zinc-blende GeC (F-43m) by PBE+D3 -> incompressibility 175 GPa
CdSnS2 (P-4m2) by rev-vdW-DF2 (remark: doubtful) -> me* 0.36 mₑ
CaZn5 (P6/mmm), constrained to the CaPd5 lattice by LDA -> average DOS within approximately ±0.2 eV of the Fermi level 0.363 states/eV per atom
WP (I41md) by BLYP -> atomic volume 15.5 Å3/atom [lab value: WP (Pnma): volume = 14.39 Å³/atom (diffraction)]
antifluorite Mg2Si, under biaxial strain of -0.8% in the (001) plane by PET-MAD-S 1.6+D3(BJ) (machine-learned potential) -> E(ε) − E(0) 1.243 meV/atom, average in-plane stress (tensile positive) -1.220 GPa
bcc Li, under biaxial strain of -2.25% in the (111) plane by PBEsol (remark: doubtful: differences from other cells or methods may come from unequal k-meshes, smearings or other settings) -> basal-plane resistivity due to electron-phonon scattering at 300 K 11.20 micro-ohm cm, c-axis ρe-ph at 300 K 12.68 micro-ohm cm, electron-phonon coupling strength λ 0.501, electronic MFP λe (T = 300 K) 10.90 nm [lab value: unstrained Li (Im-3m): resistivity = 8.55 μΩ cm (273 K, conductivity); unstrained Li (bcc, Im-3m): resistivity = 8.55 μΩ cm (273 K); unstrained Li (phase not stated): electron–phonon coupling constant = 0.25 (point-contact (transport-like) lambda, free-electron model, point-contact spectroscopy)]
ε-ZrH2 (I4/mmm), at a pressure of 8 GPa by r2SCAN -> basal-plane ρλ 19.59 10⁻¹⁶ Ω m², ρ0 × λ (∥ c) 17.94 10⁻¹⁶ Ω m²
Al (Fm-3m) by MEAM (force field) -> longitudinal sound speed in the polycrystalline material 6.621 km/s, isotropic aggregate VS 3.293 km/s, Debye temperature from elastic constants 431.8 K [lab value: longitudinal speed of sound = 6.4 km/s (plate (bulk) velocity), transverse speed of sound = 3.1 km/s (273 K), Debye temperature = 394 K (moderate-temperature value)]